crystal, space group, system, method, remark, E_form [eV/atom], experiment
In2B2Al3Sb7, R3m, -, DFT-PBEsol, -, 0.22, -
trigonal Co3 Ni2 Rh1, "P3m1, No. 156", -, MACE-MPA-0 (machine-learned potential), -, 0.06, -
Ni2AlB2, Cmmm, -, WC, doubtful: it includes the strain energy of another functional's geometry, -0.25, -
CrMnPt4Al2, P4mm, -, MS0, doubtful: it includes the strain energy of another functional's geometry, -0.85, -
KMgSbBr2Cl4, C2, -, DFT (LDA), doubtful: it includes the strain energy of another functional's geometry, -1.75, -
monoclinic B4 N2 P1 Sb1, "Cm, No. 8", -, PET-OMat-S (machine-learned potential), doubtful: it includes the strain energy of another functional's geometry, 0.04, -
monoclinic Cd1 Li2 Se3 Si1 Te1, "Cm, No. 8", -, DFT-HSE06, -, -0.86, -
monoclinic Br4 O1 Rb1 V1, "C2, No. 5", -, rev-vdW-DF2, -, -1.58, -
hexagonal Ga2 Pd1 Pt1 Ti2, "P-6m2, No. 187", -, OFR2, -, -0.75, -
tetragonal C1 Ge1 Sn1, "I-4m2, No. 119", -, DFT (LDA), doubtful: it includes the strain energy of another functional's geometry, 0.75, -
orthorhombic C8 O4 S2, "Pca21, No. 29", -, PBEsol+D3(BJ), doubtful: it includes the strain energy of another functional's geometry, -0.08, -
Co3PtAl4, Im-3m, -, MACE-MPA-0 (machine-learned potential), -, -0.67, -
monoclinic Au2 S4 Si1 Zn1, "Pc, No. 7", -, DFT-r2SCAN, -, -0.50, -
orthorhombic Al1 Ir2 Pt3, "Cmmm, No. 65", -, SG4, -, -0.26, -
monoclinic Se10 Sn3 Zr2, "C2/m, No. 12", -, rev-vdW-DF2, -, -0.73, -
monoclinic Ag1 Cu2 Ir1, "P2/m, No. 10", -, MACE-MPA-0 (machine-learned potential), -, 0.23, -
orthorhombic Ge1 Ir3 La4, "Pmm2, No. 25", -, MS-PBEl, doubtful: it includes the strain energy of another functional's geometry, -0.67, -
Cs3AlF6, I4/m, -, rMS-RPBEl, doubtful: it includes the strain energy of another functional's geometry, -2.97, -
tetragonal Ca2 Cu1 In1 O3 S1, "P4/nmm, No. 129", -, DFT-HSE06, -, -1.89, -
LuCrRh6, P4/mmm, -, DFT (LDA), -, -0.32, -
Y2FeAl4Ge2, I4/mmm, -, optPBE-vdW, -, -0.62, -
tetragonal Ga5 Ni2 Ru1 Ti2, "P4/mmm, No. 123", -, PET-OMat-S (machine-learned potential), -, -0.39, -
hexagonal Ge2 Hf3 Si1 Ti3, "P-62m, No. 189", -, DFT-r2SCAN, -, -0.79, -
rhombohedral Mg1 O3 Ti1, "R32, No. 155", "R32 ordering, 12% unlike pairs", DFT-PBEsol, -, -2.90, "Mg1 O3 Ti1 (R-3): formation enthalpy -1570 kJ/mol, or -3.26 eV/atom (298 K, Kubaschewski's thermochemical tables)"